Compound, Space group, System, Functional, Remark, Result, experiment
HfNbSiGeO8, "Cm, #8", -, DFT (PBEsol), -, DOS within ~0.4 eV of E_F 0.250 states/eV per atom, -
Hf2Zr3O10 (hafnium zirconium oxide), "R-3m, #166", -, DFT (PBEsol), -, unit-cell parameter a 3.570 Å; length of lattice vector c 43.72 Å; mass per unit volume 8.163 g/cm3; ⟨d_NN⟩ 2.178 Å; min. O–1NN distance 2.165 Å; maximum first-shell bond length around oxygen 2.206 Å, -
PbSiCSn, P3m1, -, DFT (PBEsol), -, volume per atom 22 A^3/atom, -
Al-Zn compound AlZn, "P4/mmm, #123", -, r2SCAN meta-GGA, -, wavenumber of the lowest-lying optical phonon at the Brillouin zone centre (negative if imaginary) 170.2 1/cm, -
Ni2WSb (nickel tungsten antimonide), "Fm-3m, #225", -, r2SCAN meta-GGA, -, magnetic moment 0.4 μB per atom, -
CrPCl, -, "sheet, +2% uniaxial strain in its plane, at right angles to a shortest lattice vector", WC, doubtful, electron affinity χ 5.4 eV, -
In6NP3Sb2, "P3m1, #156", -1.6% uniaxial strain along [1-100], rSCAN, -, calculated electronic band gap 0.0 eV, -
AgLiMnS2 (silver lithium manganese sulfide), "I-4m2, #119", -, DFT (PBEsol), not the ground state, volume per atom 17 A^3/atom, -
β-Si3N4, -, started as P63, DFT (PBEsol), without LO-TO splitting, highest phonon wavenumber at q = 0 (without LO–TO splitting) 1043 1/cm, "highest zone-centre phonon 1045 cm⁻¹ (beta, ceramic, 300 K, micro-Raman)"
Sn2SiGeO8, "Cmmm, #65", -, r2SCAN meta-GGA, -, calculated electronic band gap 2.2 eV, -
Co3PtPdNi, Pmm2, -, DFT (PBE), -, mass per unit volume 11.77 g/cm3; ⟨d_NN⟩ 2.502 Å; unit-cell parameter a 2.631 Å; lattice constant b 3.677 Å; length of lattice vector c 7.828 Å; average distance from the Co site to its 12 nearest neighbors 2.614 Å, -
Sr3Ti2HfO9 (strontium titanium hafnium oxide), "P4/mmm, #123", +1.5% biaxial strain in the (001) plane, DFT (PBE), -, m_e* 0.68 m0, -
MgZnSn2O6 (magnesium zinc tin oxide), "R3, #146", -, DFT (PBEsol), -, Voigt–Reuss–Hill shear modulus 64.33 GPa; Hill-averaged Young's modulus 169.8 GPa; elastic stiffness c11 290.3 GPa; elastic stiffness c12 136.3 GPa; elastic stiffness c13 91.34 GPa, -
Th-Rh compound ThRh, "Cmcm, #63", -, r2SCAN meta-GGA, -, unit-cell parameter a 3.895 Å; lattice constant b 11.60 Å; length of lattice vector c 4.111 Å; mass per unit volume 11.98 g/cm3; ⟨d_NN⟩ 2.863 Å, "a = 3.866, b = 11.24, c = 4.22 Å (on the paper's own axes)"
cubic CsPbBr3, Pm-3m, +2% uniaxial strain along [110], DFT (PBEsol), -, mass per unit volume 4.712 g/cm3; ⟨d_NN⟩ 3.174 Å; min. Br–1NN distance 2.939 Å; maximum first-shell bond length around bromine 2.949 Å; mean ε_trans -0.776 %, "unstrained CsPbBr3 (orthorhombic, Pnma): density 4.86 g/cm³"
PbTi2SnO6, P4mm, -, r2SCAN meta-GGA, -, calculated electronic band gap 1.1 eV, -